NbCo₂Cu in #225, -0.75% biaxial strain in the (001) plane; mBEEF; N(E) within ~0.2 eV of EF: 0.321 states/eV per atom; ⟨vF⟩: 3.265 10⁵ m/s; strain-induced change in total energy: 0.466 meV per atom; ⟨σ∥⟩ (tension positive): -0.698 GPa
Ag₂NaInBr₄ in #10, on the lattice of K2NaInBr4; DFT-HSE06; mean distance to the closest neighbouring atom: 3.051 Å; mean distance between the silver site and the 6 closest atoms: 3.156 Å
KNa₂BiBr₆ in #146, +0.8% biaxial strain in the (0001) plane; DFT-PBEsol; average volume per atom: 33.6 Å³ per atom
RuO4 in I-42m, at 3 GPa; DFT (LDA); average volume per atom: 12.2 Å³ per atom
Ba₄CaTe₅ in #139; DD-RSH-CAM; calculated Eg: 2.62 eV
AgAuAl2S4 in I-4; DFT-HSE06; calculated Eg: 2.46 eV
SrTiF₅ in #15, at 1.5 GPa; r2SCANh; average volume per atom: 16.1 Å³ per atom
cubic perovskite rubidium magnesium chloride, +1% biaxial strain in the (110) plane; WC; average volume per atom: 25.6 Å³ per atom [experimental value: unstrained RbMgCl3 (P63/mmc): volume 25.54 Å³/atom (diffraction)]